First-principles data

orthorhombic PaRa$_2$F$_{11}$ (Ibam)
functional: DFT (r2SCAN)
average volume per atom: 20.2 Å3/atom

orthorhombic CoRb$_2$Te$_2$ (Ibam)
functional: r2SCAN+rVV10
average volume per atom: 37.2 Å3/atom

orthorhombic Ni$_4$Y$_3$Si$_4$ (Immm)
functional: DFT (r2SCAN)
average volume per atom: 15.9 Å3/atom

triclinic Co$_2$Ti$_3$SbP$_6$O$_{24}$ (P1)
functional: r2SCAN+U
average volume per atom: 12.4 Å3/atom

Zr6Ni16Al7 (Fm-3m)
functional: DFT (r2SCAN)
average volume per atom: 13.5 Å3/atom

hexagonal Pt$_6$LaGe$_3$Si (P$\bar{6}$m2)
functional: DFT (r2SCAN)
average volume per atom: 16.6 Å3/atom

monoclinic SnPdCa$_2$O$_6$ (P2$_1$/c)
functional: DFT (r2SCAN)
average volume per atom: 11.9 Å3/atom

monoclinic Zn$_3$Au$_9$Ba (C2/m)
functional: DFT (r2SCAN)
average volume per atom: 18.6 Å3/atom

Na2TaNbSe4 (P-6m2)
functional: DFT (r2SCAN)
average volume per atom: 20.3 Å3/atom

tetragonal ZnRaAsF (P4/nmm)
functional: DFT (r2SCAN)
average volume per atom: 22.8 Å3/atom

monoclinic C$_5$H$_3$AgO$_3$ (P2$_1$/c)
functional: r2SCAN+rVV10
average volume per atom: 10.3 Å3/atom
experimental value: volume 10.87 Å³/atom (293 K, diffraction)

CaAu11Sn (C2/m)
functional: DFT (r2SCAN)
average volume per atom: 19.5 Å3/atom

monoclinic UPb$_2$Rb$_3$Se$_6$ (C2/m)
functional: r2SCAN+rVV10
average volume per atom: 32.1 Å3/atom

C12H6HgI2N2O2 (Cc)
functional: r2SCAN+rVV10
average volume per atom: 13.7 Å3/atom

monoclinic Mo$_2$GaNaO$_8$ (C2/c)
functional: DFT (r2SCAN)
average volume per atom: 14.4 Å3/atom

Y2IrPtC (P4/mmm, no. 123)
functional: DFT (r2SCAN)
average volume per atom: 18.8 Å3/atom

C12H18AgN5O3S (Pmn21)
functional: r2SCAN+rVV10
average volume per atom: 8.9 Å3/atom

Lu2Co12P7 (P-6)
functional: DFT (r2SCAN)
average volume per atom: 11.6 Å3/atom

tetragonal Ga$_2$PtRu (P4/mmm)
functional: DFT (r2SCAN)
average volume per atom: 14.0 Å3/atom

Sr8Pd5Pt (I-4)
functional: DFT (r2SCAN)
average volume per atom: 29.1 Å3/atom

BaAu5Ga2 (Immm)
functional: DFT (r2SCAN)
average volume per atom: 21.3 Å3/atom

orthorhombic AlZn$_5$Mg (Pnma)
functional: DFT (r2SCAN)
average volume per atom: 15.7 Å3/atom

triclinic Pd$_2$CdF$_6$ (P$\bar{1}$)
functional: DFT (r2SCAN)
average volume per atom: 15.6 Å3/atom

orthorhombic Zn$_2$Rh$_3$Ti (Cmmm)
functional: DFT (r2SCAN)
average volume per atom: 13.7 Å3/atom